Ca5O6H2 in P-3m1 by the RPA on formation and cohesion (on r²SCAN's orbitals) -> formation energy in the random phase approximation -2.75 eV atom⁻¹, cohesive energy in the random-phase approximation 4.84 eV atom⁻¹
Rb2AgVS4 in Fddd by derived from G0W0@HSE06 -> G0W0 correction to the HSE06 band gap 0.57 eV
V2LiO5 in Pmn21 by r²SCAN+U -> bulk modulus 62 GPa
rhombohedral chromium(III) selenide by PBEsol+DMFT at 600 K with a fixed double counting, paramagnetic -> DMFT spectral gap in the paramagnetic state 0.0 eV, largest instantaneous local magnetic moment along one axis from DMFT 3.49 μ_B, long-time μ_loc (DMFT) 3.26 μ_B
thortveitite (Sc2Si2O7) in C2/m by derived from r²SCAN and from AFQMC on cohesion (with the RPA's size correction) -> AFQMC cohesive energy density 0.5925 eV/Å³
Li11Mn12B12O36 in P1 by r²SCAN+U -> bulk modulus 90 GPa
monoclinic zinc orthoborate by r2SCAN -> ΔHf -2.1 eV atom⁻¹
matlockite-type gadolinium oxychloride by r²SCAN+rVV10 -> largest atom-resolved magnetic moment 6.85 μ_B, magnetisation μ0M 0.00 T, magnetic energy difference ΔE = E_other − EFM (lowest-energy other order) -4 meV per magnetic atom
Sn2MgO5 in Cmcm by HSE06 -> V/N 13 Å³/atom
barium zincate in P3121 by r²SCAN+rVV10 -> ΔHf -2.3 eV atom⁻¹
In2Ca3As4 in Pnnm by G0W0@HSE06 with spin-orbit coupling -> signed inversion gap at the G0W0 level (negative when bands are inverted) 1.12 eV, energy margin of the topological classification (G0W0) 1.12 eV
IrBiSr2O6 in C2/m by r2SCAN -> theoretical density 7.79 g/cc, energy relative to the most stable decomposition products 52 meV/atom, cohesive energy (E_coh) 4.90 eV atom⁻¹, DOS at the Fermi level 0.17 per eV per atom
rhombohedral AlBiO3 in R3c by G0W0@r²SCAN (with r²SCAN's spin-orbit coupling added) -> calculated G0W0+SOC direct band gap 3.96 eV, calculated offset of the smallest direct gap above the band gap in G0W0 with SOC 0.06 eV
antiperovskite CuCo3N by r2SCAN -> magnetization M 1.0 Bohr magnetons per atom
rutile titanium dioxide(301) surface in P42/mnm by r²SCAN+U+rVV10 -> surface energy γ 1.4 J/m2; vs experiment: TiO2 (rutile, P42/mnm): mean surface energy = 2.2 J/m² (surface enthalpy)
Mg4Cu in I4/m by r2SCAN -> ΔHf 0.0 eV atom⁻¹
HfTl4Te4 in R-3 by r²SCAN+rVV10 -> V/N 33 Å³/atom
boron subphosphide in R-3m by r2SCAN -> magnetization M 0.0 Bohr magnetons per atom
Au4Pd4Mg(211) surface in I4/mmm by r2SCAN -> surface energy γ 1.4 J/m2
PbTe2 in I4/mcm, (213) surface by r²SCAN+rVV10 -> electron work function 4.9 eV
Zr2MgH6 in R-3m by r2SCAN -> calculated bandgap energy 0.0 eV
rocksalt potassium bromide by HSE06 -> calculated direct band gap 5.68 eV; vs experiment: band gap = 7.4 eV
ordered Ba0.5Ca0.5Pt4B in P6/mmm by r2SCAN -> ΔHf -0.7 eV atom⁻¹
HgAg2SiTe4 in I-42m by r2SCAN -> bulk modulus 44 GPa
ordered Ta0.5Nb0.5O2 in C2/m by r2SCAN -> shear modulus G 64 GPa, Young's modulus of elasticity 172 GPa
ScNiSi3 in Cmmm, (101) surface, no spin by r2SCAN -> surface energy γ 1.6 J/m2
perovskite PuCrO3 by r²SCAN+U (remark: the magnetic order is undecided) -> magnetization M 1.0 Bohr magnetons per atom
Co3Pt5 in Cmmm by r2SCAN -> largest atom-resolved magnetic moment 2.24 μ_B, magnetisation μ0M 0.85 T, unsigned degree of spin polarisation at EF 42 %, magnetic energy difference ΔE = E_other − EFM (lowest-energy other order) 11 meV per magnetic atom
MoVZr(121) surface in Imma by r2SCAN -> surface energy γ 2.4 J/m2
Be3SrO4 in P-62c by r2SCAN -> magnetization M 0.0 Bohr magnetons per atom
CoFeB2 in Pmc21 by r²SCAN+DMFT at 600 K with a fixed double counting, paramagnetic -> DMFT spectral gap in the paramagnetic state 0.0 eV, largest instantaneous local magnetic moment along one axis from DMFT 1.80 μ_B, largest persistent on-site moment along one axis in the paramagnetic DMFT solution 0.64 μ_B
NaSbSe2 in R-3m by r2SCAN -> V/N 26 Å³/atom